Task: estimate the HSE06@PBE result for a neutral O vacancy (site 2 of 6) in MgZn5O6 (space group P3m1) (36-atom cell).
Answer: theoretical maximum bandgap in the neighbourhood of the Fermi energy 2.410 eV and theoretical occupied-unoccupied gap 2.410 eV

Task: estimate the HSE result for MoSSe (space group P-6m2).
Answer: theoretical maximum bandgap in the neighbourhood of the Fermi energy 1.176 eV and theoretical occupied-unoccupied gap 1.176 eV
Measurements on MoSSe (Janus 1H monolayer, P3m1) find an optical gap of 1.75 eV (monolayer, 77 K, photoluminescence).

Task: estimate the HSE06@PBE result for W₃MoS₈ (space group P6̄m2, hexagonal).
Answer: theoretical maximum bandgap in the neighbourhood of the Fermi energy 1.343 eV and theoretical occupied-unoccupied gap 1.343 eV
Experimentally, Mo0.25W0.75S2 (alloy, P63/mmc) has a band gap of 2.27 eV (1 layer, 300 K, scanning tunnelling spectroscopy).

Q: What does LDA give for a neutral S self-interstitial (Sᵢ) in MgHg₃Zn₂S₆ (space group P3m1, trigonal) (36 atoms/cell)?
A: The theoretical maximum bandgap in the neighbourhood of the Fermi energy is 0.340 eV and the theoretical occupied-unoccupied gap is 0.340 eV.

Task: estimate the HSE06@PBE result for ZnTe (space group F4̄3m, cubic).
Answer: theoretical maximum bandgap in the neighbourhood of the Fermi energy 1.988 eV and theoretical occupied-unoccupied gap 1.988 eV
When it is measured, the band gap is 2.26 eV.

Task: estimate the PBE0@PBE result for HfZr₃O₈ (space group Pmm2, orthorhombic).
Answer: theoretical maximum bandgap in the neighbourhood of the Fermi energy 6.876 eV and theoretical occupied-unoccupied gap 6.876 eV

Task: estimate the GGA-PBE result for La at the Ba position (LaBa) in cubic perovskite LiBaF₃ (1 in every 8 substituted).
Answer: theoretical maximum bandgap in the neighbourhood of the Fermi energy 6.515 eV and theoretical occupied-unoccupied gap 0.000 eV
In experiments on undoped LiBaF3 (Pm-3m), the optical gap is 10.08 eV (single crystal, VUV absorption edge).

Task: estimate the PBEsol+U result for Ga at the Si position (GaSi) in TiSiO₄ (space group C2, monoclinic) (1 in every 6 substituted).
Answer: theoretical maximum bandgap in the neighbourhood of the Fermi energy 4.120 eV and theoretical occupied-unoccupied gap 0.000 eV

Q: What does TPSS give for F at the O position (FO) (next to 5 La, 2 O and 1 Sc) in La₃ScO₆ (space group Amm2, orthorhombic) (F doping level: 16.7%)?
A: The theoretical maximum bandgap in the neighbourhood of the Fermi energy is 3.121 eV and the theoretical occupied-unoccupied gap is 0.000 eV.

Task: estimate the r²SCAN result for Mg2CdZnO4 (space group Pm) (under -1% of biaxial strain in the (001) plane (on the ordered crystal's own axes)).
Answer: theoretical maximum bandgap in the neighbourhood of the Fermi energy 1.702 eV and theoretical occupied-unoccupied gap 1.702 eV

Q: What does WC give for P substituting for O (site 1 of 5) in HfWO5 (space group Pmc21) (10% P)?
A: The theoretical maximum bandgap in the neighbourhood of the Fermi energy is 0.801 eV and the theoretical occupied-unoccupied gap is 0.801 eV.

Q: What does HSE give for BaPbAlTaO₆ (space group I4̄m2, tetragonal)?
A: The theoretical maximum bandgap in the neighbourhood of the Fermi energy is 4.596 eV and the theoretical occupied-unoccupied gap is 4.596 eV.

Task: estimate the LDA result for Ge at the Sb position (GeSb) in CaMg₂Sb₂ (space group P3̄m1, trigonal) (Ge doping level: 8.33%).
Answer: theoretical maximum bandgap in the neighbourhood of the Fermi energy 0.690 eV and theoretical occupied-unoccupied gap 0.000 eV

Q: What does HSE06@PBE give for neutral antisite Cl on the Br sublattice (ClBr) in K₂BrCl (space group P4/mmm, tetragonal) (32 atoms/cell)?
A: The theoretical maximum bandgap in the neighbourhood of the Fermi energy is 5.515 eV and the theoretical occupied-unoccupied gap is 5.515 eV.

Q: What does HSE03 give for a neutral Ge vacancy (VGe) in GeSiO₄ (space group I4̄, tetragonal) (30 atoms/cell)?
A: The theoretical maximum bandgap in the neighbourhood of the Fermi energy is 5.094 eV and the theoretical occupied-unoccupied gap is 5.094 eV.

Q: What does TPSS give for Zr at the Nb position (ZrNb) in rhombohedral LiNbO₃ (space group R3c, rhombohedral) (1 in every 8 substituted)?
A: The theoretical maximum bandgap in the neighbourhood of the Fermi energy is 3.544 eV and the theoretical occupied-unoccupied gap is 0.000 eV.
In experiments on undoped LiNbO3 (trigonal, R3c), the band gap is 4.2 eV (single crystal).

Task: estimate the rev-vdW-DF2 result for a neutral Se-on-Mo antisite in WMoSe4 (space group P-6m2) (24-atom cell) (remark: doubtful: the moment doesn't fit the electron count, so bands are partly filled on this k-mesh).
Answer: theoretical maximum bandgap in the neighbourhood of the Fermi energy 0.314 eV and theoretical occupied-unoccupied gap 0.000 eV
In experiments on Mo0.5W0.5Se2 (monolayer, P63/mmc), the optical gap is 1.63 eV (monolayer, 12 K, photoluminescence).

Q: What does HSE06@PBE give for Bi₂Si₃O₉ (space group P6₃/m, hexagonal)?
A: The theoretical maximum bandgap in the neighbourhood of the Fermi energy is 4.863 eV and the theoretical occupied-unoccupied gap is 4.863 eV.

Q: What does HSE give for Al₂AsSb (space group P3m1, trigonal)?
A: The theoretical maximum bandgap in the neighbourhood of the Fermi energy is 1.176 eV and the theoretical occupied-unoccupied gap is 1.176 eV.

Task: estimate the HSE06@PBE result for defect chalcopyrite HgGa2Se4 (space group I-4).
Answer: theoretical maximum bandgap in the neighbourhood of the Fermi energy 1.893 eV and theoretical occupied-unoccupied gap 1.893 eV
Measurements on it find a band gap of 1.95 eV (300 K, unpolarized, optical absorption).

Q: What does GGA-PBE give for In at the Cd position (InCd) (site 2 of 4) in Cd₄S₃Se (space group P3m1, trigonal) (In doping level: 6.25%)?
A: The theoretical maximum bandgap in the neighbourhood of the Fermi energy is 0.471 eV and the theoretical occupied-unoccupied gap is 0.000 eV.

Task: estimate the GGA-PBEsol result for a neutral In vacancy in ScCu2InO4 (space group P-3m1) (32-atom cell).
Answer: theoretical maximum bandgap in the neighbourhood of the Fermi energy 1.611 eV and theoretical occupied-unoccupied gap 0.000 eV

Q: What does GGA-PBE give for Cu at the Pd position (CuPd) in K₂PdBr₄ (space group P4/mmm, tetragonal) (Cu doping level: 25%)?
A: The theoretical maximum bandgap in the neighbourhood of the Fermi energy is 1.464 eV and the theoretical occupied-unoccupied gap is 0.901 eV.
Measurements on undoped K2PdBr4 (P4/mmm) find an optical gap of 1.82 eV (single crystal, 8 K, optical absorption).

Q: What does HSE06@PBE give for Ag at the Si position (AgSi) (site 2 of 2) in GeSi₃O₈ (space group C2/m, monoclinic) (1 in every 9 substituted)?
A: The theoretical maximum bandgap in the neighbourhood of the Fermi energy is 2.913 eV, the theoretical occupied-unoccupied gap is 1.663 eV, the M_tot per cell is 1 Bohr magnetons and the highest spin magnetic moment among all atomic sites is 0.371 Bohr magnetons.

Q: What does r2SCAN+rVV10 give for GaAl₅P₃As₃ (space group P3m1, trigonal)?
A: The theoretical maximum bandgap in the neighbourhood of the Fermi energy is 1.629 eV and the theoretical occupied-unoccupied gap is 1.629 eV.

Q: What does SCAN give for Cl at the Se position (ClSe) in Mg₄TeSe₃ (space group P4̄3m, cubic) (1 in every 12 substituted)?
A: The theoretical maximum bandgap in the neighbourhood of the Fermi energy is 2.474 eV and the theoretical occupied-unoccupied gap is 0.000 eV.

Task: estimate the HSE result for Na₆CdCl₈ (space group Fm3̄m, cubic).
Answer: theoretical maximum bandgap in the neighbourhood of the Fermi energy 5.508 eV and theoretical occupied-unoccupied gap 5.508 eV

Task: estimate the PBE0@PBE result for neutral antisite Si on the Ge sublattice (SiGe) in Si₅Ge₃ (space group P4̄3m, cubic) (32 atoms/cell).
Answer: theoretical maximum bandgap in the neighbourhood of the Fermi energy 1.591 eV and theoretical occupied-unoccupied gap 1.591 eV

Task: estimate the GGA-PBEsol result for a neutral O vacancy (VO) (next to 2 Hf) in Ba₂ZrHfO₆ (space group P4/mmm, tetragonal) (30 atoms/cell).
Answer: theoretical maximum bandgap in the neighbourhood of the Fermi energy 2.680 eV and theoretical occupied-unoccupied gap 0.104 eV

Task: estimate the PBE+D3 result for P substituting for Se (site 2 of 4) in Cd2SSe (space group Pm) (1 in 8).
Answer: theoretical maximum bandgap in the neighbourhood of the Fermi energy 0.766 eV and theoretical occupied-unoccupied gap 0.000 eV

Q: What does HSE give for Y at the Zr position (YZr) in ZrO₂ (space group Ccce, orthorhombic) (doped at 1 in 8, biaxially strained by +2% in the (110) plane)?
A: The theoretical maximum bandgap in the neighbourhood of the Fermi energy is 5.462 eV, the theoretical occupied-unoccupied gap is 0.000 eV, the M_tot per cell is 1 Bohr magnetons and the highest spin magnetic moment among all atomic sites is 0.080 Bohr magnetons.
In experiments on undoped ZrO2 (P21/c), the band gap is 5.5 eV.

Task: estimate the r2SCAN+rVV10 result for a neutral O interstitial in GeSb2S4 (space group R3m) (28-atom cell).
Answer: theoretical maximum bandgap in the neighbourhood of the Fermi energy 0.622 eV and theoretical occupied-unoccupied gap 0.622 eV